formula	space group	case	method	remark	result	measured
La2Rh4NiPtB2	I4/mmm	-	r2SCAN meta-GGA	-	frequency of the lowest Γ-point optical mode (negative values denote imaginary frequencies) 41.42 cm-1	-
TlHI2	C2/c	-	TASK	-	effective mass of electrons 0.54 m_e	-
Zn3CdMgS5	R3m	-	r2SCAN meta-GGA	-	unit cell dimension a 3.904 Å; unit-cell parameter c 48.33 Å; ρ_calc 3.851 g cm⁻³; average nearest-neighbor distance 2.371 Å; shortest Zn–neighbor distance in the first coordination shell 2.331 Å; longest Zn–X distance (X = first-shell neighbor) 2.372 Å	-
PbKF3	Pmmn	-	r2SCAN+D3(BJ)	doubtful: it includes the strain energy of another functional's geometry	E_form -2.7 eV/atom	-
Sn2Mg	C2/m	-	PET-OMat-S (machine-learned potential)	doubtful: it relaxed to a cell whose proportions differ from the given one's by over 8%	E_form 0.0 eV/atom	-
Ag2P2O7	C2/m	strained +1.12% in shear between [001] and [010]	HSE06 hybrid DFT	-	calculated minimum direct energy gap 0.745 eV; E_strained − E_unstrained 0.202 meV per atom; tangential stress 0.445 GPa	-
Mo3ZrN2	Amm2	-	SevenNet-0 (machine-learned potential)	-	frequency of the lowest Γ-point optical mode (negative values denote imaginary frequencies) -96.10 cm-1	-
hexagonal Mg3BN3	-	(0001) in-plane biaxial strain of -1.5%	MS1	-	volume per atom 12 A^3/atom	unstrained Mg3BN3 (P63/mmc): volume 12.46 Å³/atom (diffraction)
Cu4TiLi	F-43m	at the lattice parameters of LiZrCu4	r2SCAN meta-GGA	-	calculated electronic band gap 0.0 eV	-
Cu2W3	I4/mmm	-	r2SCAN meta-GGA	-	average DOS within approximately ±0.2 eV of the Fermi level 0.702 states/eV per atom	-
pyrite-type MgF2	-	-	DD-RSH-CAM	-	calculated minimum direct energy gap 13.89 eV	MgF2 (P42/mnm): band gap 12.2 eV
HgCN2	P21/c	-	r2SCAN+SOC	-	calculated electronic band gap 2.2 eV	-
KAuSeS	Pmc21	-	SevenNet-0 (machine-learned potential)	-	bulk modulus B0 15 GPa	-
CsBC	P-6m2	-	r2SCAN meta-GGA	-	average DOS within approximately ±0.2 eV of the Fermi level 0.064 states/eV per atom; Voigt–Reuss–Hill shear modulus 75.23 GPa; E_VRH 183.1 GPa; C11 315.7 GPa; C12 103.3 GPa; C13 -3.16 GPa	-
BiRuV	F-43m	-	PET-MAD-S 1.6 (machine-learned potential)	-	Voigt–Reuss–Hill shear modulus 18.86 GPa; E_VRH 54.46 GPa; C11 239.4 GPa; C12 121.0 GPa; C44 6.52 GPa; ν_VRH 0.443	-
AuScTe2	R-3m	-	OFR2	-	E_form -0.7 eV/atom	-
Al2ZrZn3Ir6	Immm	(100) in-plane biaxial strain of +0.75%	optB88-vdW	-	average DOS within approximately ±0.4 eV of the Fermi level 0.243 states/eV per atom	-
Al2In2ScZr3	I4mm	-	HSE06 hybrid DFT	-	speed of sound (longitudinal, polycrystalline) 5.380 km s⁻¹; transverse sound velocity vt of the polycrystalline aggregate 3.122 km s⁻¹; ΘD (elastic) 376.8 K	-
Ge2In2Te5	P-3m1	-	r2SCAN+rVV10	-	unit cell dimension a 4.189 Å; unit-cell parameter c 17.34 Å; ρ_calc 6.382 g cm⁻³; average nearest-neighbor distance 2.875 Å	-
inverse perovskite SnSr3O	-	-	optPBE-vdW	-	volume per atom 28 A^3/atom	-
Rb2SeBr6	Fm-3m	at the lattice parameters of Rb2SeCl6	DFT (PBEsol)	-	calculated minimum direct energy gap 1.712 eV	-
Nb6IrNi	Pm-3	-	r2SCAN meta-GGA	-	average DOS within approximately ±0.2 eV of the Fermi level 0.757 states/eV per atom	-
ordered Rb2S0.5Se0.5	P4/mmm	-	HSE06 hybrid DFT	doubtful	hole effective mass (harmonic mean over directions) 2.578 m_e	-
Ta2NbC2	R-3m	-	DFT-LDA	-	average DOS within approximately ±0.2 eV of the Fermi level 0.333 states/eV per atom	-